{"formula": "cubic SrTiO3", "sg": "Pm-3m", "experiment": "smallest direct gap = 3.75 eV (cubic perovskite)", "xc": "GLLB-SC", "calculated smallest direct gap [eV]": 4.305}
{"formula": "HfTiW2Si4", "sg": "Pmm2, no. 25", "xc": "SevenNet-0 (machine-learned potential)", "lowest optical phonon at the zone centre (negative if imaginary) [cm⁻¹]": 28.18}
{"formula": "Au2In", "sg": "P63/mmc, no. 194", "xc": "LAK", "remark": "doubtful: it includes the strain energy of another functional's geometry", "formation energy [eV per atom]": -0.1}
{"formula": "YAgSn", "sg": "P-62m, no. 189", "xc": "GGA-PBEsol", "density of states within about 0.2 eV of the Fermi level [states/eV per atom]": 0.160, "shear modulus (Hill average) [GPa]": 45.45, "Young's modulus (Hill average) [GPa]": 115.5, "elastic constant C11 [GPa]": 133.1, "elastic constant C12 [GPa]": 49.42, "elastic constant C13 [GPa]": 64.89}
{"formula": "PbY2Ta2O9", "sg": "I4/mmm, no. 139", "case": "at 4 GPa", "xc": "vdW-DF-cx", "electron effective mass [electron masses]": 0.43}
{"formula": "Ge3Si", "sg": "P3m1, no. 156", "case": "-0.75% biaxial strain in the (0001) plane", "xc": "GGA-PBEsol", "lattice constant a [Å]": 3.936, "lattice constant c [Å]": 13.05, "density [g/cm³]": 4.667, "mean distance to the nearest neighbour [Å]": 2.415, "shortest distance from Ge to its first shell of neighbours [Å]": 2.403, "longest distance from Ge to its first shell of neighbours [Å]": 2.467}
{"formula": "antimony selenide iodide (SbSeI)", "sg": "Pnma, no. 62", "case": "+2.4% biaxial strain in the (100) plane", "xc": "PBE+D3(BJ)", "longest distance from Sb to its first shell of neighbours [Å]": 3.166, "strain normal to the (100) plane [%]": -1.887}
{"formula": "cubic PbTiO3", "sg": "Pm-3m", "case": "at 5 GPa", "experiment": "PbTiO3 (P4mm) at ambient pressure: volume = 12.66 Å³/atom (90 K, diffraction)", "xc": "GGA-PBE", "volume [Å³ per atom]": 12}
{"formula": "Ta2NbVSi4", "sg": "Pmmm, no. 47", "xc": "rSCAN", "density of states within about 0.2 eV of the Fermi level [states/eV per atom]": 0.487}
{"formula": "RhCoAl2", "sg": "P4/mmm", "xc": "r²SCAN+rVV10", "calculated band gap [eV]": 0.0}
{"formula": "Y2MgSe4 spinel", "xc": "GGA-PBE", "lowest optical phonon at the zone centre (negative if imaginary) [cm⁻¹]": 47.38}
{"formula": "HfV5CN5", "sg": "P3m1", "xc": "GGA-PBE", "density of states within about 0.4 eV of the Fermi level [states/eV per atom]": 0.659}
{"formula": "AsPS4", "sg": "I-4, no. 82", "xc": "GGA-PBE", "volume [Å³ per atom]": 26}
{"formula": "Ti2SiGe3", "sg": "C2, no. 5", "case": "-1% uniaxial strain along [001]", "xc": "r²SCAN", "calculated band gap [eV]": 0.0}
{"formula": "WNb3", "sg": "Pmma, no. 51", "case": "on the lattice of WMo3", "xc": "GGA-PBE", "density of states within about 0.2 eV of the Fermi level [states/eV per atom]": 0.901}
{"formula": "GaAlN2", "sg": "P3m1, no. 156", "case": "+1% biaxial strain in the (0001) plane", "xc": "PW91", "calculated smallest direct gap [eV]": 2.824}